Simulation summary

K2Mn4FeAlO12 [C2/m]
functional: r2SCAN+U
remark: the magnetic order is undecided
net spin moment: 0.35 μ_B/atom

FeNi3B2 [Fmm2], (131) face
functional: r2SCAN meta-GGA
γ_surf: 2.31 J m⁻²

BaAl6TiO12 [R-3], temperature: 300
functional: Boltzmann equation in PET-MAD, on a structure that the potential relaxed and DFT didn't
coherence (tunnelling) conductivity normalised to total κ_L at 300 K (BTE, MLIP force constants): 14.78 %
four-phonon scattering rate normalized to the total rate for heat-carrying phonons at 300 K (BTE with MLP force constants): 5.4 %
MFP below which phonons contribute 50% of κ_lat at 300 K (ML potential, BTE): 15.9 nm
lattice contribution to the a-axis thermal conductivity at 300 K (MLFF + BTE): 6.12 W/(m·K)
lattice thermal conductivity along the b axis at 300 K from the Boltzmann transport equation with a machine-learning potential: 6.12 W/(m·K)
c-axis κ_lat at 300 K from Boltzmann transport with a machine-learned force field: 6.07 W/(m·K)

CaTi3O7 [C2/c]
functional: r2SCANh
volume: 11.0 Å³ per atom

CuZn2AlTe4 [I-42m]
functional: r2SCAN+rVV10
incompressibility: 55 GPa

Li15Al2N2 [P3m1]
functional: r2SCAN meta-GGA
volume: 18.5 Å³ per atom

Hf2BeB3 [P-6m2]
functional: r2SCAN meta-GGA
incompressibility: 222 GPa

CsDy3Se5 [Pnma], (100) face
functional: r2SCAN+rVV10
γ_surf: 0.59 J m⁻²

cassiterite (tin(IV) oxide)
functional: HSE06 hybrid DFT
volume: 12.0 Å³ per atom
experimental value: volume = 11.91 Å³/atom (diffraction)

CaDy16ZrSe9S18 [P1]
functional: r2SCAN meta-GGA
remark: 4f moments left out
net spin moment: 0.00 μ_B/atom

Re7Ir [P-6m2]
functional: r2SCAN meta-GGA
volume: 14.6 Å³ per atom

LaSiAsP2 [Pna2_1], (100) face
functional: r2SCAN meta-GGA
γ_surf: 0.65 J m⁻²

tricalcium tungstate [R-3], temperature: 300, mass of: Ca, mass: 137.0
functional: Boltzmann equation in r2SCAN+U, with Ca's mass set to 137
average lattice thermal conductivity at 300 K (BTE, r2SCAN+U) with the atomic mass of one element changed: 6.61 W/(m·K)
maximum directional κ_lat at T = 300 K from the phonon BTE with r²SCAN+U force constants and an artificial mass for one element: 6.96 W/(m·K)
lattice thermal conductivity along the least conductive direction at 300 K (BTE, r2SCAN+U, atomic mass of one element modified): 5.89 W/(m·K)
lattice thermal conductivity anisotropy ratio κ_max/κ_min at 300 K (BTE, r2SCAN+U, one element's mass changed): 1.18
r2SCAN+U BTE mean phonon thermal conductivity κ_ph at 300 K with no isotope disorder and the mass of one element substituted: 6.66 W/(m·K)
mean relative phonon linewidth at 300 K (BTE, r2SCAN+U, one element's mass changed): 2.28 %

Cs3RbPb2Si2 [I-4c2]
functional: r2SCAN meta-GGA
ρ: 4.62 g/cm³
decomposition energy (negative if stable): 28 meV per atom
crystal binding energy relative to isolated atoms: 2.47 eV atom⁻¹

RuSi3 [P6_3/mmc]
functional: r2SCAN, with independent particles
193 nm k value of the film: 3.66
film n at 193 nm: 1.51
film thickness required to reach an optical density of 3 at 193 nm: 29 nm

Cu2TaNbO6 [C2/m]
functional: r2SCAN+U
net spin moment: 0.00 μ_B/atom

B19 MoRh
functional: DFT (PBEsol)
ω_ln: 20.5 meV
λ_L (clean limit): 35 nm
superconducting coherence length in the clean limit: 352 nm
superconducting gap variation over the Fermi surface: 87 %
λ × mean-squared phonon energy: 237 meV²

Lu2O3 [R-3c], temperature: 300
functional: Boltzmann equation in r2SCAN
lattice thermal conductivity (κ_xx + κ_yy + κ_zz)/3 at 300 K in r2SCAN: 15.7 W/(m·K)
minimum principal component of κ_ph(300 K) from the BTE at the r²SCAN level: 15.29 W/(m·K)
κ_L,max/κ_L,min at 300 K (r2SCAN, BTE): 1.04
r2SCAN Boltzmann-equation mean phonon linewidth relative to frequency at 300 K: 1.71 %
Wigner coherence term as a fraction of the total lattice thermal conductivity at 300 K (r2SCAN, Boltzmann transport): 1.74 %
experimental value: Lu2O3 (bixbyite, Ia-3): thermal conductivity = 12.5 W/(m K) (303 K, undoped)

tungsten(IV) oxide [P6_3/mmc]
functional: r2SCAN+U
incompressibility: 93 GPa

CoRu2B [Pnma], (100) face
functional: r2SCAN meta-GGA
γ_surf: 2.71 J m⁻²

K2TlCo8Te8 [P4/mmm], double counting: fixed, bands: r2scan, kelvin: 600, wavelength: 5000
functional: r2SCAN+DMFT at 600 K with no U on the anions and a fixed double counting
energy gap of the paramagnetic phase in the DMFT optical-response calculation: 0.0 eV
DMFT reflectance at 5000 nm: 81 %
α(5000 nm) from DMFT: 20.6 per μm
∫σ_DMFT(ω)dω/∫σ_band(ω)dω for ħω below 0.5 eV: 85 %
flat-surface solar absorptivity calculated by DMFT: 62 %
T_vis of a 10 nm metal film from DMFT: 60 %

LiAlC [Pnma]
functional: r2SCAN meta-GGA
ρ: 2.55 g/cm³
decomposition energy (negative if stable): -60 meV per atom
crystal binding energy relative to isolated atoms: 4.50 eV atom⁻¹

Ta5CN4 [Amm2]
functional: r2SCAN meta-GGA
modulus of rigidity (G): 235 GPa
Young's modulus of elasticity: 576 GPa

2H-CuAlO2 [P63/mmc], temperature: 300
functional: r2SCAN meta-GGA
max. principal κ_L (300 K, BTE, r2SCAN): 79.63 W/(m·K)
mean κ_lat at 300 K with no phonon–isotope scattering (r2SCAN phonon BTE): 64.66 W/(m·K)
r2SCAN BTE 4ph share of heat-carrying phonon scattering at T = 300 K: 7.4 %
r2SCAN BTE mean free path Λ_50 at 50% thermal conductivity accumulation at 300 K: 77.4 nm
κ_L along a at 300 K (BTE, r2SCAN): 55.66 W/(m·K)
component of the lattice thermal conductivity tensor along b at 300 K (DFT-r2SCAN, BTE): 55.66 W/(m·K)
experimental value: CuAlO2 (delafossite, R-3m): thermal conductivity = 3.5 W/(m K) (298 K)